First-principles data

tetragonal Sr2SH2 [I4/mmm]; DFT (PBEsol); elastic modulus C33 91.27 GPa; elastic modulus C44 14.99 GPa; optical transition energy (median) 5.957 eV; isotropic Poisson ratio (VRH) 0.286; v_L (polycrystal) 4.568 km/s; polycrystalline shear wave velocity 2.501 km/s
tetragonal intermetallic Ti2Cr3 [I4/mmm]; SevenNet-0 (machine-learned potential); atomic volume 13.5 Å^3/atom
tetragonal HgMgGe2P4 [I-4], uniaxial strain ε = +2.4% along [001]; PBEsol+D3; atomic volume 21.7 Å^3/atom
Pt2Li [Fd-3m]; r2SCAN+SOC; formation energy from the elements -0.43 eV atom⁻¹
orthorhombic Sc4Sb3Se [Cmmm]; vdW-DF3-opt2; atomic volume 23.7 Å^3/atom
monoclinic cesium gallium selenide CsGaSe2 [C2/c]; SOGGA; m_h* (harmonic average over directions) 1.174 m0; polycrystalline shear modulus in the Voigt-Reuss-Hill approximation 7.20 GPa; Hill-averaged Young's modulus 18.39 GPa; isotropic Poisson ratio (VRH) 0.276; v_L (polycrystal) 2.257 km/s
rhombohedral indium molybdenum oxide In6MoO12 [R-3]; BLYP (remark: doubtful: it includes the strain energy of another functional's geometry); formation energy from the elements -1.64 eV atom⁻¹
trigonal Be5Cd3S4Se4 [P3m1], under an applied pressure of 4 GPa; DFT (r2SCAN); electron effective mass m* 0.32 m0
MgCu2SiSSe3 [Cm]; hybrid DFT (HSE06); minimum first-shell distance around Cu 2.306 Å; longest Cu–neighbour distance in the first coordination sphere 2.449 Å
hexagonal lithium tantalum telluride LiTaTe2 [P63/mmc]; optB88-vdW; calculated E_g 0.59 eV
tetragonal copper chromium selenide Cu2CrSe4 [P-42m]; hybrid DFT (HSE06) (remark: doubtful: it includes the strain energy of another functional's geometry); formation energy from the elements -0.14 eV atom⁻¹
triclinic Al2Rb2Se3S [P1]; DFT (r2SCAN); atomic volume 31.2 Å^3/atom
tetragonal intermetallic Cu3Ir4 [I4/mmm]; MACE-MPA-0 (machine-learned potential); formation energy from the elements 0.08 eV atom⁻¹
orthorhombic intermetallic MoNiAg2Al6 [Amm2]; DFT-LDA; N(E) within ~0.2 eV of E_F 0.342 states/eV per atom
FeCoPI, sheet, +1% biaxial strain in its plane; DFT (r2SCAN); calculated E_g 0.00 eV
trigonal intermetallic Co5Pd4Ni [P3m1]; MS-B86bl; magnetic moment 1.14 μB per atom
triclinic C4H6N2O4 [P-1], under an applied pressure of 3 GPa; r2SCAN+D3(BJ) (remark: doubtful); electron effective mass m* 3.85 m0
CsCl-type yttrium arsenide; rMS-RPBEl; formation energy from the elements -1.11 eV atom⁻¹ [lab value: YAs (Fm-3m): formation enthalpy = -324 kJ/mol, or -1.68 eV/atom (298 K, thermochemical tables)]
orthorhombic intermetallic Ti2NbCo8Al [Fmmm], (001) biaxial strain, ε = -1%; DFT (r2SCAN); unit cell dimension a 6.832 Å; b-axis length 7.243 Å; unit-cell parameter c 22.41 Å; density ρ 8.231 g/cm^3; mean nearest-neighbour distance 2.466 Å; minimum first-shell distance around Nb 2.449 Å
monoclinic Mg2Ge2P3As [Pm], P1 configuration, 58% heteroatomic pairs; DFT (r2SCAN); atomic volume 22.9 Å^3/atom
monoclinic calcium titanium tin oxide Ca2Ti2SnO8 [C2/m], uniaxial strain ε = +3% along [001]; hybrid DFT (HSE06); unit cell dimension a 11.21 Å; b-axis length 6.015 Å; unit-cell parameter c 5.388 Å; density ρ 4.156 g/cm^3; mean nearest-neighbour distance 2.020 Å; minimum first-shell distance around Ti 1.884 Å
orthorhombic niobium iridium silicide NbIrSi [Imma]; MACE-MPA-0 (machine-learned potential) (remark: without LO-TO splitting); highest optical phonon frequency at Γ 377 cm^-1
Al6NP4As [P3m1]; GFN1-xTB (tight binding) (remark: without LO-TO splitting); highest optical phonon frequency at Γ 528 cm^-1
tetragonal intermetallic Mn4Co5 [I4/mmm], uniaxial strain ε = +1.2% along [100]; DFT (r2SCAN); N(E) within ~0.2 eV of E_F 0.424 states/eV per atom; spin polarization ratio near the Fermi energy -23.05 %; maximum site-projected spin moment 3.516 μB; total energy per atom referenced to zero strain 0.755 meV/atom; uniaxial stress (tension positive) 1.605 GPa
orthorhombic iridium cobalt platinum silicide IrCo2PtSi4 [Pmmm], at the lattice parameters of IrCo2NiSi4; DFT (r2SCAN); N(E) within ~0.2 eV of E_F 0.336 states/eV per atom; spin polarization ratio near the Fermi energy 13.54 %; maximum site-projected spin moment 0.700 μB
rhombohedral lead cadmium tin telluride Pb2CdSnTe4 [R3m], uniaxial strain ε = -0.5% along [0001]; hybrid DFT (HSE06) (remark: doubtful: the cell may not be fully relaxed); calculated E_g 0.57 eV
In2Si2O7 [C2/m]; GW (G0W0@PBEsol); calculated E_g 5.00 eV
rutile-type zirconia; WC; calculated lowest direct band-gap energy E_dir 3.618 eV [lab value: ZrO2 (monoclinic, P21/c): smallest direct gap = 5.3 eV (electron energy loss spectroscopy)]
Pb5Bi2OSe [P4/mmm]; DFT (r2SCAN); atomic volume 30.1 Å^3/atom
hexagonal lutetium nickel silicide LuNi3Si2 [P6/mmm], (0001) biaxial strain, ε = +1.5%; PET-OMAD-S (machine-learned potential); total energy per atom referenced to zero strain 4.295 meV/atom; mean biaxial stress (tension positive) 3.323 GPa
tetragonal magnesium copper indium sulfide Mg2CuInS4 [I-42m]; MACE-MPA-0 (machine-learned potential); K_0 59 GPa
rhombohedral Sc2PAlO6 [R3], at the lattice parameters of Sc2VAlO6; AM05; calculated E_g 2.47 eV